| Crystal | Space group | Case | experimental value | Functional | Remark | Result |
|---|---|---|---|---|---|---|
| HfWC | - | (11-20) film, about 8 Å thick, with Zr for the outermost Hf | - | DFT-PBEsol | - | mean distance to the nearest neighbour 2.101 Å; height between the outermost atoms 6.408 Å; distance from a replaced site to the nearest atom of the rest of the film 2.182 Å |
| Au2Ti | - | film with its surfaces parallel to the (001) planes, about 13 Å thick, with Ag for the outermost Au | - | DFT-PBEsol | doubtful | magnetic moment 0.24 μB per atom |
| t-lanthanum vanadate | - | (100) facet, 3.8 Å film | - | PET-MAD-S 1.6+D3(BJ) (machine-learned potential) | - | surface energy 0.71 J/m² |
| A15 Nb3Pb | Pm-3n | Ag_Pb defect, 1 in 8 | - | DFT-PBE | doubtful | density of states within about 0.4 eV of the Fermi level 1.145 states/eV per atom |
| BrIIn2 | Amm2 | - | - | DFT (LDA) | - | electron effective mass 0.18 electron masses |
| AlIn3Sn4Sr4 | P3m1 | - | - | LAK | doubtful: it includes the strain energy of another functional's geometry | energy of mixing from SrInSn and SrAlSn in the P63/mmc structure 8.929 meV/atom |
| Pb4SSe3 | P4/mmm | (110) facet, 12.1 Å film | - | DFT-HSE06 | doubtful: the k-points may have missed a band edge, or a crossing of bands | ionization energy 4.73 eV |
| MoS8W3 | P-6m2 | neutral Mo_W defect (site 2 of 2), 36-atom cell, from the pure elements | - | rVV10 | - | formation energy -0.23 eV |
| BInN4Sc2 | Cm | (010) facet, 6.9 Å film | - | HSEsol | doubtful: the cells may differ in a second way, such as a distortion that only some of them made, so their differences needn't come from the stated change | calculated smallest direct gap 2.636 eV |
| BrSW | F-43m | - | - | revPBE | - | calculated widest gap near the Fermi level 0.894 eV; calculated gap between filled and empty levels 0.894 eV |
| Al5Ga7C3 | P1 | - | - | DFT-PBE | - | mean distance from Al to its nearest neighbour 2.284 Å |
| 4H-SiC | P63mc | - | SiC (R3m): volume = 10.36 Å³/atom (diffraction) | PET-OMat-S (machine-learned potential) | - | volume 10.5 Å³ per atom |
| In2SSe | P-3m1 | - | - | PBEsol+D3 | - | hole mass (harmonic mean over directions) 0.146 m_e |
| InO3Sc | C2/m | (100) facet, 11.5 Å film | - | DFT-PBE | - | surface energy 0.91 J/m² |
| TaCo2Al | P4/mmm | Cu substituting for Co, 25% Cu | - | DFT-PBEsol | - | lattice constant a 2.783 Å; lattice constant c 6.582 Å; mean distance from the doped site to its 13 nearest neighbours 2.684 Å; change in volume per atom 2.177 % |
| RhSi (rhodium silicide) | P21/c | (001) facet, 7.7 Å film | - | DFT-PBE | - | calculated band gap 0.00 eV |
| PtS2 (platinum(IV) sulfide) | P-3m1 | 2D sheet, 3 layers | - | LDA (VWN) | - | hole mass (harmonic mean over directions) 1.048 m_e |
| wurtzite gallium(III) arsenide | P63mc | (11-20) facet, 4.1 Å film | GaAs (F-43m): electron affinity = 4.07 eV (300 K) | PBE+D3(BJ) | - | electron affinity 3.69 eV |
| GdP2Pd2 | I4/mmm | Pt_Pd defect, 1 in 10 | - | DFT-PBE | - | lattice constant a 4.131 Å; lattice constant c 9.913 Å; mean distance from the doped site to its 4 nearest neighbours 2.470 Å; change in volume per atom 0.198 % |
| TiSSe | P63mc | sheet, 1 layer | - | PBE+D3(BJ) | - | cleavage energy 0.50 J/m² |
| AsIZn2 | P3m1 | (11-20) facet, 6.2 Å film | - | HSE06@PBE | - | ionization energy 5.80 eV |
| Sr2CuO3 (distrontium cuprate) | Immm | - | volume = 14.54 Å³/atom (diffraction) | PET-MAD-S 1.6 (machine-learned potential) | - | volume 14.5 Å³ per atom |
| C2HfZr | P4/mmm | - | - | DFT-PBE | - | lattice constant a 3.309 Å; lattice constant c 4.678 Å; density 9.525 g/cm³; mean distance to the nearest neighbour 2.339 Å; shortest distance between two atoms 2.339 Å |
| AlAs2In2P | Imm2 | (010) facet, 12.5 Å film | - | DFT-r2SCAN | - | surface energy 0.61 J/m² |